According to DFT (LDA), Bi2O2S (I4/mmm) has a formation energy of -1.01 eV/atom. At the DFT (PBEsol) level, RbAsO2 (Pbcm) shows a formation energy of -1.52 eV/atom. At the DFT (PBE) level, ordered Sn₀.₅Ge₀.₅ (R3̄m) shows a formation energy of 0.02 eV/atom. According to DFT (PBEsol), Ti2CS (P63/mmc) has a formation energy of -1.40 eV/atom. At the PET-OMat-S (machine-learned potential) level, Al₄P₂NAs (Pm) shows a formation energy of -0.56 eV/atom. According to revPBE+D3, ordered Cd₀.₂₅Hg₀.₇₅I₂ (Pmm2) (remark: doubtful: it includes the strain energy of another functional's geometry) has a formation energy of -0.56 eV/atom. According to PW91, CsRbSe (P4/nmm) (remark: doubtful: it includes the strain energy of another functional's geometry) has a formation energy of -1.29 eV/atom. According to SevenNet-0 (machine-learned potential), ordered Zr₀.₅Ti₀.₅O₂ (C2/m) has a formation energy of -3.21 eV/atom. As measured, ZrTiO4 (alloy, Pbcn) has a formation enthalpy of -2024 kJ/mol (298.15 K, oxide-melt solution calorimetry). At the DFT (r2SCAN) level, CsCl-type CoFe shows a formation energy of -0.24 eV/atom. According to DFT (PBE), CoIrNi₂Si₈ (R3̄m) (remark: doubtful: it includes the strain energy of another functional's geometry) has a formation energy of -0.41 eV/atom. According to DFT (PBE), Ta₂Mo₈Ge₃Si₃ (C2) has a formation energy of -0.27 eV/atom. According to DFT (PBEsol), ordered Ta₀.₅Nb₀.₅P (Cm) has a formation energy of -1.06 eV/atom. According to SevenNet-0 (machine-learned potential), ε-FeSi (P213) has a formation energy of -0.57 eV/atom. Experiment gives FeSi (P213) a formation enthalpy of -0.416 eV/atom (298 K). At the r2SCAN+rVV10 level, HfSnSeS₃ (C2/m) shows a formation energy of -1.13 eV/atom. According to MACE-MPA-0 (machine-learned potential), CdHg3S4 (P-43m) has a formation energy of -0.26 eV/atom. According to AM05, Zr₂CN (P4/mmm) (remark: doubtful: it includes the strain energy of another functional's geometry) has a formation energy of -1.55 eV/atom. At the PBE+D3(BJ) level, a 2D sheet of In₃Se₂S (Cm) (1 monolayer) shows a formation energy of -0.45 eV/atom. At the DFT (PBEsol) level, TaNb4N5 (P-6m2) shows a formation energy of -1.38 eV/atom. According to DFT (PBE), Na2CO3 (C2/m) has a formation energy of -1.76 eV/atom. In the lab, it shows a formation enthalpy of -1130.7 kJ/mol (298.15 K). At the DFT (PBE) level, MnCu₂ (P3̄m1) shows a formation energy of 0.22 eV/atom. According to MACE-MPA-0 (machine-learned potential), orthorhombic NiGe has a formation energy of -0.31 eV/atom. According to DFT (LDA), Hf₂ZrSnO₈ (Immm) (remark: doubtful: it includes the strain energy of another functional's geometry) has a formation energy of -3.35 eV/atom. According to DFT (PBE), Mg₃Zn₄CdS₈ (Pm) (remark: doubtful: it includes the strain energy of another functional's geometry) has a formation energy of -0.98 eV/atom. At the PET-OMAD-S (machine-learned potential) level, TiMo4 (Fmmm) shows a formation energy of -0.05 eV/atom.